First-principles data

## Ge2SiN4 (I-42d), Ga substituting for Ge, 1 in 8
PBE results
theoretical largest gap near E_F: 2.510 eV
theoretical gap between the highest occupied and lowest unoccupied levels: 0.000 eV

## AlGa5Sb6 (No. 156), neutral Al self-interstitial, 36 atoms per supercell
r2SCAN results
theoretical largest gap near E_F: 0.524 eV
theoretical gap between the highest occupied and lowest unoccupied levels: 0.000 eV

## rock salt sodium fluoride, Cl replacing F, 1/16 substitution
r2SCAN results
theoretical largest gap near E_F: 6.599 eV
theoretical gap between the highest occupied and lowest unoccupied levels: 6.599 eV
expt.: undoped NaF (NaCl structure, Fm-3m): band gap 11.6 eV

## GaAl2In2Y3N8 (No. 8), Zr replacing Y (site 3 of 3), 1/6 substitution
r2SCAN+D3(BJ) results
theoretical largest gap near E_F: 1.444 eV
theoretical gap between the highest occupied and lowest unoccupied levels: 0.000 eV

## ilmenite cadmium metatitanate (No. 148), N replacing O, N doping level: 8.33%
PBEsol results
theoretical largest gap near E_F: 2.026 eV
theoretical gap between the highest occupied and lowest unoccupied levels: 0.308 eV
expt.: CdTiO3 (R-3): band gap 4.0 eV (film, 151.04 nm, UV-Vis transmission)

## GaIn2N3 (No. 156)
HSE06 results
theoretical largest gap near E_F: 0.954 eV
theoretical gap between the highest occupied and lowest unoccupied levels: 0.954 eV

## GeSiO4 (Cmmm), Cl substituting for O (next to 2 Ge and 1 Si), 1 in 16
PBEsol results
theoretical largest gap near E_F: 2.040 eV
theoretical gap between the highest occupied and lowest unoccupied levels: 0.000 eV

## ordered WS1.5Se0.5 (No. 25)
HSE06 results
theoretical largest gap near E_F: 1.520 eV
theoretical gap between the highest occupied and lowest unoccupied levels: 1.520 eV

## MgCdSe2 (P63mc), Br substituting for Se (next to 1 Cd and 3 Mg), 25% Br
PBEsol results
theoretical largest gap near E_F: 0.700 eV
theoretical gap between the highest occupied and lowest unoccupied levels: 0.000 eV

## Hf2CoAuSn2 (R3m), Pt substituting for Co, 1 in 4
PW91 results
remark: doubtful: the cells may be in different spin or electronic states, so their differences needn't come from the stated change
theoretical largest gap near E_F: 0.733 eV

## ordered GaP0.5As0.5 (No. 8), Sn replacing Ga (site 5 of 6), Sn doping level: 5.56%
r2SCAN results
theoretical largest gap near E_F: 1.385 eV
theoretical gap between the highest occupied and lowest unoccupied levels: 0.000 eV
expt.: undoped GaP0.5As0.5 (alloy, F-43m): band gap 2.05 eV

## MgTiGeO5 (Amm2)
PBEsol results
theoretical largest gap near E_F: 2.711 eV
theoretical gap between the highest occupied and lowest unoccupied levels: 2.711 eV

## Bi2Se3 (Pnma), Cr substituting for Bi (site 1 of 2), 12.5% Cr
PBE+D3(BJ) results
theoretical largest gap near E_F: 0.539 eV
theoretical gap between the highest occupied and lowest unoccupied levels: 0.539 eV
expt.: undoped Bi2Se3 (phase not stated): band gap 0.3 eV (bulk, approximate)

## MgCdZn2O4 (P3m1), Ni substituting for Zn (site 1 of 2), 1 in 8
AM05 results
theoretical largest gap near E_F: 0.291 eV
theoretical gap between the highest occupied and lowest unoccupied levels: 0.000 eV

## ordered Ta1.5Nb0.5O5 (No. 8), N replacing O (site 4 of 8), N doping level: 5%
HSE06@PBE results
remark: doubtful
theoretical largest gap near E_F: 2.175 eV

## HgCu2Br4 (No. 121)
HSE06 results
theoretical largest gap near E_F: 1.527 eV
theoretical gap between the highest occupied and lowest unoccupied levels: 1.527 eV

## YGaAl4N6 (Cm)
r2SCAN results
theoretical largest gap near E_F: 3.299 eV
theoretical gap between the highest occupied and lowest unoccupied levels: 3.299 eV

## Se (P3121)
PBEsol results
theoretical largest gap near E_F: 0.371 eV
theoretical gap between the highest occupied and lowest unoccupied levels: 0.371 eV
expt.: band gap 1.8 eV (hexagonal selenium, quoted experimental value)

## zinc blende Si0.5Ge0.5
HSE06@PBE results
remark: doubtful: the k-points may have missed a band edge, or a crossing of bands
theoretical largest gap near E_F: 1.188 eV
theoretical gap between the highest occupied and lowest unoccupied levels: 1.188 eV
expt.: Si0.5Ge0.5 (alloy, amorphous): optical gap 1.43 eV (film, hydrogenated a-Si,Ge:H, about 50 at.% Ge, magnetron sputtered, Tauc plot)

## ordered KCl0.75Br0.25 (No. 166), neutral Br-site vacancy, +1% biaxial strain in the (0001) plane (cubic {111}), 32-atom supercell
PBEsol results
remark: doubtful
theoretical largest gap near E_F: 3.717 eV
theoretical gap between the highest occupied and lowest unoccupied levels: 0.060 eV

## ordered W0.75Mo0.25S2 (No. 187)
HSE06 results
theoretical largest gap near E_F: 1.298 eV
theoretical gap between the highest occupied and lowest unoccupied levels: 1.298 eV
expt.: W0.75Mo0.25S2 (alloy, P63/mmc): optical gap 1.9 eV (1 layer, reflectance contrast at room temperature)

## low cristobalite (silicon(IV) oxide), B replacing Si, 1/8 substitution
PBE0@PBE results
theoretical largest gap near E_F: 6.348 eV
theoretical gap between the highest occupied and lowest unoccupied levels: 1.696 eV
net spin magnetisation per cell: 1 μ_B
maximum local spin moment: 0.143 μ_B
expt.: undoped SiO2 (amorphous, fused silica): band gap 9.0 eV (298 K)

## trigonal Ge2Bi2Te5
HSE06 results
theoretical largest gap near E_F: 1.025 eV
theoretical gap between the highest occupied and lowest unoccupied levels: 1.025 eV

## K2TaNbO6 (P4/mmm), neutral O vacancy (next to 2 Nb), 30-atom cell
PBEsol results
theoretical largest gap near E_F: 1.790 eV
theoretical gap between the highest occupied and lowest unoccupied levels: 0.000 eV
expt.: undoped KTa0.5Nb0.5O3 (alloy): band gap 3.6 eV

## ZrSiC2 (R3m), Al substituting for Si, 1 in 7
r2SCAN results
theoretical largest gap near E_F: 1.402 eV
theoretical gap between the highest occupied and lowest unoccupied levels: 0.000 eV

## R8 Si (R-3)
HSE06 results
theoretical largest gap near E_F: 0.275 eV
theoretical gap between the highest occupied and lowest unoccupied levels: 0.275 eV
expt.: Si (phase not stated): band gap 1.12 eV (298 K, indirect, bulk)

## In2TeSe (P1), neutral Te vacancy (site 1 of 4), 32-atom cell
PBE0@PBE results
theoretical largest gap near E_F: 1.641 eV
theoretical gap between the highest occupied and lowest unoccupied levels: 1.641 eV

## luzonite-type In0.25Ga0.75N
PBE+D3(BJ)+SOC results
theoretical largest gap near E_F: 0.889 eV
theoretical gap between the highest occupied and lowest unoccupied levels: 0.889 eV
expt.: In0.25Ga0.75N (alloy, P63mc): band gap 2.55 eV (film, 105 nm, 295 K, optical transmission)

## rubidium chloride (No. 65), Ba replacing Rb, -1.2% equibiaxial strain parallel to (110), Ba doping level 25%
PBE0 results
remark: doubtful: the moment doesn't fit the electron count, so bands are partly filled on this k-mesh
theoretical largest gap near E_F: 5.620 eV
theoretical gap between the highest occupied and lowest unoccupied levels: 0.000 eV
net spin magnetisation per cell: 0.778 μ_B
maximum local spin moment: 0.112 μ_B
expt.: undoped RbCl (Fm-3m): band gap 8.5 eV

## phenacite-type trigermanium tetranitride, neutral H interstitial defect, 28 atoms per supercell
PBE+D3 results
theoretical largest gap near E_F: 1.672 eV
theoretical gap between the highest occupied and lowest unoccupied levels: 0.000 eV

## AgCu3Br4 (No. 111), neutral Cu-on-Ag antisite, -2% biaxial strain in the (001) plane of the ordered structure, 32-atom supercell
GFN1-xTB (tight binding) results
theoretical largest gap near E_F: 2.057 eV
theoretical gap between the highest occupied and lowest unoccupied levels: 2.057 eV

## rock salt caesium chloride
LDA results
theoretical largest gap near E_F: 4.389 eV
theoretical gap between the highest occupied and lowest unoccupied levels: 4.389 eV
expt.: CsCl (Pm-3m): band gap 8.2 eV